First-principles data

We ran rMS-RPBEl on Mg<sub>2</sub>Ti<sub>4</sub>CN in No. 164 and found that its atomic volume is 15 A^3/atom. When WRuCu in I4mm (+2% biaxial strain in the (110) plane) is calculated with PBEsol, the atomic volume is 14 A^3/atom. When Ti<sub>5</sub>Cu<sub>6</sub>Al in No. 71 is calculated with CHGNet 0.3.0 (machine-learned potential), the atomic volume is 14 A^3/atom. We ran optB86b-vdW on MgIn<sub>2</sub> in No. 139 and found that its atomic volume is 24 A^3/atom. In the lab, unstrained Te (P3121) shows a volume of 33.94 Å³/atom (diffraction). We ran r2SCAN-L on Te in No. 152 (+1.2% uniaxial strain along [0001]) and found that its atomic volume is 37 A^3/atom. Experiment gives MgTe (P63mc) a volume of 32.42 Å³/atom (diffraction). When wurtzite MgTe is calculated with LDA, the atomic volume is 32 A^3/atom. Experiment gives TaCr2 (P63/mmc) a volume of 14.11 Å³/atom (diffraction). When TaCr2 in P63/mmc is calculated with HSE06, the atomic volume is 13 A^3/atom. We ran r2SCAN on Zn<sub>7</sub>S<sub>3</sub>Se<sub>4</sub> in No. 44 (+1% biaxial strain in the (001) plane) and found that its atomic volume is 21 A^3/atom. We ran PBEsol on BaNi2Sb2 in I4/mmm and found that its atomic volume is 22 A^3/atom. We ran MS0 on Ga<sub>2</sub>Au<sub>2</sub>Sn in No. 156 and found that its atomic volume is 21 A^3/atom. When Ag2CuInS4 in Fmm2 is calculated with r2SCAN, the atomic volume is 22 A^3/atom. We ran PBEsol on Ag2CuAlSe4 in I-4 and found that its atomic volume is 23 A^3/atom. When ordered W<sub>0.5</sub>Mo<sub>0.5</sub>Ru in No. 123 is calculated with r2SCAN, the atomic volume is 15 A^3/atom. We ran PBEsol on YZnIn<sub>2</sub> in No. 129 and found that its atomic volume is 22 A^3/atom. We ran PBEsol on ordered FeCo<sub>2</sub>Si<sub>1.5</sub>Ge<sub>0.5</sub> in No. 25 (-1% uniaxial strain along [001]) and found that its atomic volume is 12 A^3/atom. When HIrS<sub>2</sub> in No. 31 is calculated with r2SCAN+D3(BJ), the atomic volume is 16 A^3/atom.